{"compound": "NaSiBO4", "space_group": "No. 173", "method": "r2SCAN meta-GGA", "electronic permittivity by r2SCAN": 2.52}
{"compound": "TaGaRa2O6", "space_group": "No. 225", "method": "r2SCAN meta-GGA", "electronic permittivity by r2SCAN": 4.60}
{"compound": "MgZn2Be2Se5", "space_group": "C2", "method": "r2SCAN meta-GGA", "electronic permittivity by r2SCAN": 5.63}
{"compound": "orthorhombic lanthanum tantalate", "method": "r2SCAN meta-GGA", "electronic permittivity by r2SCAN": 4.67, "experiment": "LaTaO4 (monoclinic P21/c): electronic permittivity 4.63 (ceramic, 300 K, infrared reflectivity fit)"}
{"compound": "AlBaNaF6", "space_group": "No. 131", "method": "r2SCAN meta-GGA", "electronic permittivity by r2SCAN": 1.99}
{"compound": "CuBe2AlSe4", "space_group": "Pc", "method": "r2SCAN meta-GGA", "electronic permittivity by r2SCAN": 6.18}
{"compound": "Ba8Hf3Nb4O24", "space_group": "P-3m1", "method": "r2SCAN meta-GGA", "electronic permittivity by r2SCAN": 4.50}
{"compound": "InLaTe2", "space_group": "No. 38", "method": "r2SCAN meta-GGA", "electronic permittivity by r2SCAN": 19.44}
{"compound": "NaTl2ScF6", "space_group": "Fm-3m", "method": "r2SCAN meta-GGA", "electronic permittivity by r2SCAN": 2.88}
{"compound": "TlPt2S3", "space_group": "R-3m", "method": "r2SCAN meta-GGA", "electronic permittivity by r2SCAN": 11.39}
{"compound": "Sr(OH)F", "space_group": "Cm", "method": "r2SCAN meta-GGA", "electronic permittivity by r2SCAN": 2.56}
{"compound": "As2TeSe2", "space_group": "No. 5", "method": "r2SCAN meta-GGA", "electronic permittivity by r2SCAN": 13.77}
{"compound": "KSbS2", "space_group": "No. 15", "method": "r2SCAN meta-GGA", "electronic permittivity by r2SCAN": 4.90}
{"compound": "AlKICl3", "space_group": "No. 33", "method": "r2SCAN meta-GGA", "electronic permittivity by r2SCAN": 2.37}
{"compound": "tetragonal LaOF", "space_group": "P4/nmm", "method": "r2SCAN meta-GGA", "electronic permittivity by r2SCAN": 3.37}
{"compound": "CaCu2S2", "space_group": "P-3m1", "method": "r2SCAN meta-GGA", "electronic permittivity by r2SCAN": 7.40}
{"compound": "chalcopyrite magnesium silicon arsenide", "method": "r2SCAN meta-GGA", "electronic permittivity by r2SCAN": 8.70}
{"compound": "rhombohedral cesium germanium chloride", "space_group": "No. 160", "method": "r2SCAN meta-GGA", "electronic permittivity by r2SCAN": 3.91}
{"compound": "Ca2Al2O5", "space_group": "Ima2", "method": "r2SCAN meta-GGA", "electronic permittivity by r2SCAN": 3.21}
{"compound": "ScCuS2", "space_group": "No. 62", "method": "r2SCAN meta-GGA", "electronic permittivity by r2SCAN": 8.90}
{"compound": "CuLiS", "space_group": "No. 62", "method": "r2SCAN meta-GGA", "electronic permittivity by r2SCAN": 5.97}
{"compound": "Sr2PCl", "space_group": "No. 166", "method": "r2SCAN meta-GGA", "electronic permittivity by r2SCAN": 4.75}
{"compound": "beryllium carbonate", "space_group": "No. 40", "method": "r2SCAN meta-GGA", "electronic permittivity by r2SCAN": 2.38}
{"compound": "Si3O5(OH)2", "space_group": "C2", "method": "r2SCAN meta-GGA", "electronic permittivity by r2SCAN": 2.32}